First-principles data

Calculations on Ba8BiCr7F40 in P1 with r2SCAN+U (remark: the magnetic order is undecided) yield a magnetization M of 0.05 Bohr magnetons per atom.
With r2SCAN, we obtain for the (11-2) surface plane of Fe5Ge in C2/m a specific surface energy of 2.15 J/m².
Calculations on CoTi2Se4 in C2/m with r2SCAN yield a bulk modulus B of 71 GPa.
With a hybrid's calculation of manganese's light (HSE06 ΔSCF on r2SCAN+U's structure, scaled to measurement), we obtain for CaMg2F6 in C2/m an emission energy E_em of Mn²⁺ of 2.076 eV.